Calculated properties

Calculations on L10 AgAu in No. 123 with PBE yield a mean atomic volume of 17.8 Å3/atom.
With PET-MAD-S 1.6 (machine-learned potential), we obtain for ordered Nb0.8Ta0.2N in No. 38 a mean atomic volume of 10.9 Å3/atom.
Measurements on CdCl2 (R-3m) find a volume of 24.94 Å³/atom (diffraction). With PET-OMat-S+D3(BJ) (machine-learned potential), we obtain for cadmium chloride in No. 166 a mean atomic volume of 25.2 Å3/atom.
In experiments on NaNO2 (Imm2), the volume is 13.92 Å³/atom (diffraction). Calculations on NaNO2 in Imm2 with PBEsol yield a mean atomic volume of 13.3 Å3/atom.
Calculations on HfTi2Nb3N6 in No. 12 with MACE-MPA-0 (machine-learned potential) yield a mean atomic volume of 10.7 Å3/atom.
Calculations on Sc2Al in No. 194 with PBE yield a mean atomic volume of 21.4 Å3/atom.
With LDA, we obtain for ordered CdTe0.5Se0.5 in No. 115 a mean atomic volume of 30.1 Å3/atom.
In the lab, MgTi2O5 (Cmcm) shows a volume of 11.37 Å³/atom (diffraction). Calculations on karrooite (MgTi2O5) in Cmcm with rigid-ion Morse (force field) yield a mean atomic volume of 11.7 Å3/atom.
With PBEsol, we obtain for Y2Sc6AlGaN10 in No. 1 a mean atomic volume of 11.5 Å3/atom.
Experiment gives SrTiO3 (I4/mcm) a volume of 11.84 Å³/atom (diffraction). With rigid-ion Morse (force field), we obtain for antiferrodistortive strontium titanate (remark: doubtful) a mean atomic volume of 12.1 Å3/atom.
With PBEsol, we obtain for Mg3Sb2P4 in No. 215 a mean atomic volume of 25.3 Å3/atom.
With PBE, we obtain for KNaTaAsO6 in No. 216 a mean atomic volume of 11.5 Å3/atom.
In experiments on AlSb (F-43m), the volume is 28.86 Å³/atom (diffraction). Calculations on AlSb in F-43m with PET-MAD-S 1.6 (machine-learned potential) yield a mean atomic volume of 29.5 Å3/atom.
When BaTiO3 (Pm-3m) is measured, the volume is 13.61 Å³/atom (diffraction). Calculations on cubic perovskite barium titanate with rigid-ion Morse (force field) yield a mean atomic volume of 12.8 Å3/atom.
Calculations on MgZn4S3O2 in Imm2 with PBEsol yield a mean atomic volume of 16.1 Å3/atom.
With PBEsol, we obtain for ordered LiBr0.75Cl0.25 in No. 221 a mean atomic volume of 19.0 Å3/atom.
Calculations on beta-InSe in P63/mmc with PBE+D3(BJ) yield a mean atomic volume of 29.5 Å3/atom.
Calculations on HfZrSi4 in F222 with PBE yield a mean atomic volume of 16.4 Å3/atom.
Calculations on Pb2ZrTiO6 in R3m with revPBE+U yield a mean atomic volume of 14.2 Å3/atom.
Calculations on W3Re in No. 71 with MACE-MPA-0 (machine-learned potential) yield a mean atomic volume of 15.7 Å3/atom.
Calculations on Si2CGe in No. 156 with SevenNet-0 (machine-learned potential) yield a mean atomic volume of 15.8 Å3/atom.
In the lab, Ge (Fd-3m) shows a volume of 22.64 Å³/atom (298 K, diffraction). Calculations on diamond-cubic germanium in No. 227 with PBEsol yield a mean atomic volume of 22.8 Å3/atom.
With PBE, we obtain for ordered Ta0.5Nb0.5Ga3 in No. 12 a mean atomic volume of 16.1 Å3/atom.
Calculations on Pb3GeTeSe3 in No. 8 with PBE yield a mean atomic volume of 30.9 Å3/atom.
Calculations on YGaO3 in No. 161 with PBE yield a mean atomic volume of 11.7 Å3/atom.
With PET-MAD-S 1.6 (machine-learned potential), we obtain for Mg3B2S6 in No. 58 a mean atomic volume of 18.4 Å3/atom.
With MACE-MPA-0 (machine-learned potential), we obtain for Sc2AlN3 in No. 12 a mean atomic volume of 10.6 Å3/atom.
Calculations on CoNiGeSi in Pmn21 with PBEsol yield a mean atomic volume of 12.2 Å3/atom.
Calculations on Zr3Cu2Au2Pb2 in No. 38 with PBEsol yield a mean atomic volume of 19.0 Å3/atom.
With PET-OMat-S (machine-learned potential), we obtain for GeSc2Se2Te2 in Imm2 a mean atomic volume of 26.9 Å3/atom.
Calculations on InGaSSe in P63mc with LDA yield a mean atomic volume of 24.2 Å3/atom.
Calculations on ordered Ta0.6Nb0.4 in No. 12 with MACE-MPA-0 (machine-learned potential) yield a mean atomic volume of 18.3 Å3/atom.